compound	symmetry	theory	remark	result	expt.
alpha-PbO	P4/nmm	r2SCAN+rVV10	-	cell volume per atom 19.8 A^3/atom	volume 19.67 Å³/atom (182 K, diffraction)
BaLa₃Te₄	R3̄m, rhombohedral	r2SCAN+rVV10, for the best-conducting or the mean polarisation	above a zero of ε1 at 1.58 eV that is too damped to count	lowest plasmon energy ħω_p (highest-conductivity or averaged polarization) 10.94 eV	-
Ca₆Zn₂In	P6̄2m, hexagonal	r2SCAN+rVV10, from the optical spectrum	-	conduction-electron plasma energy 2.40 eV	-
AuInS₂	P6₃/mmc, hexagonal	DFT (r2SCAN)	-	net magnetization 0.00 μB/atom	-